DFT results

compound; space group; system; functional; volume [Å³ per atom]; lab value
Lu3PbC; Pm-3m; -; PET-OMat-S (machine-learned potential); 21.9; -
monoclinic CaO₈SrZr₃; Cm, #8; -; r2SCAN; 14.8; -
hcp yttrium; -; -; MACE-MPA-0 (machine-learned potential); 32.4; volume = 33.01 Å³/atom (diffraction)
Cd3Zn5S6Te2; P3m1; -1.6% biaxial strain in the (0001) plane; HSE06; 23.7; -
CoB; Pnma; +0.75% biaxial strain in the (100) plane; r2SCAN; 7.6; unstrained CoB (Pnma): volume = 7.86 Å³/atom (diffraction)
cubic copper(I) tetracyanoborate (CuBC₄N₄); P4̄3m, #215; -; PET-MAD-S 1.6+D3(BJ) (machine-learned potential); 15.5; -
tetragonal CdKO₂Rb; I4mm, #107; (001) biaxial strain, ε = -3%; HSE06; 22.6; -
rhombohedral Ca₄MgTe₅; R3̄m, #166; pressurized to 3 GPa; PBEsol; 28.3; -
tetragonal AgAlKS₄Tl; I4̄, #82; -; PBEsol; 25.6; -
C16H28N2O2Zn; C2; -; r2SCAN+D3(BJ); 8.5; volume = 8.84 Å³/atom (110 K, diffraction)
orthorhombic AlCu₄InSc₆; Pmmm, #47; -; r2SCAN; 18.3; -
monoclinic As₂Be; C2/c, #15; -; PET-OMAD-S (machine-learned potential); 18.7; -
hexagonal AlC₂GeW₄; P6̄m2, #187; -; HSE06; 13.2; -
TiIr2; Fd-3m; -; optB88-vdW; 16.1; -
monoclinic Pb₅S₅SeSn; Pm, #6; -1% axial strain in the [100] direction; MS-PBEl; 27.1; -
orthorhombic Ir₅Ta₃Ti₃W; Cmm2, #35; pressurized to 10 GPa; HSE06; 14.9; -